Benchmark for In6TeO12 (R-3)

Lattice constant c
- calculated, DFT (r2SCAN): 9.033 Å
- calculated, DFT (PBEsol): 9.042 Å
- expt.: 8.994 Å (powder, cell quoted from ICSD 245526)

Lattice constant a
- calculated, DFT (PBEsol): 9.485 Å
- calculated, DFT (r2SCAN): 9.489 Å
- expt.: 9.441 Å (powder, cell quoted from ICSD 245526)